Calculated properties

GGA-PBEsol gives a neutral Cr vacancy (6-fold site) in KCr3O8 in P-1 (calculated in a cell of 36 atoms) (remark: doubtful: it relaxed to a cell whose proportions differ from the given one's by over 8%) a computed widest band gap in the vicinity of the Fermi level of 0.637 eV and a computed gap between the highest occupied and lowest unoccupied levels of 0.000 eV.
HSE gives Sb substituting for S (site 1 of 3) in Cd2Zn4S3Se3 in P3m1 (1 in 12) (remark: doubtful) a computed widest band gap in the vicinity of the Fermi level of 1.337 eV, a net spin magnetization integrated over the cell of 0.000 Bohr magnetons and a max. atomic spin moment m_s of 0.000 Bohr magnetons.
RS-DDH predicts that a neutral O vacancy (site 1 of 3) in Mg3ZnO4 in Imm2 (32-atom cell) has a computed widest band gap in the vicinity of the Fermi level of 4.141 eV and a computed gap between the highest occupied and lowest unoccupied levels of 4.141 eV.
DD-r²SCANH predicts that Cs2Ca2PAs in P4mm has a computed widest band gap in the vicinity of the Fermi level of 2.883 eV and a computed gap between the highest occupied and lowest unoccupied levels of 2.883 eV.
HSE predicts that a substitutional As impurity at the Bi site (site 2 of 4) in α-K2Bi8Se13 (1-in-16 replacement) has a computed widest band gap in the vicinity of the Fermi level of 1.359 eV and a computed gap between the highest occupied and lowest unoccupied levels of 1.359 eV. Experimentally, undoped K2Bi8Se13 (β, P21/m) has an optical gap of 0.54 eV (approximate value, optical).
GGA-PBEsol predicts that neutral O in an interstitial position in Al7P5As2 in R3m (calculated in a cell of 56 atoms) has a computed widest band gap in the vicinity of the Fermi level of 1.043 eV and a computed gap between the highest occupied and lowest unoccupied levels of 1.043 eV.
HSE predicts that a substitutional Mn impurity at the Ta site in M'-yttrium tantalate in P2/c (1-in-4 replacement) has a computed widest band gap in the vicinity of the Fermi level of 2.037 eV, a computed gap between the highest occupied and lowest unoccupied levels of 2.037 eV, a net spin magnetization integrated over the cell of 2 Bohr magnetons and a max. atomic spin moment m_s of 1.926 Bohr magnetons. As measured, YTaO4 (P2/c) has an optical gap of 5.1 eV (at an unstated temperature, from absorption and luminescence, on a powder).
HISS gives a substitutional N impurity at the S site in Rb2TaSCl5 in I4mm (1-in-4 replacement) (remark: doubtful) a computed widest band gap in the vicinity of the Fermi level of 2.677 eV.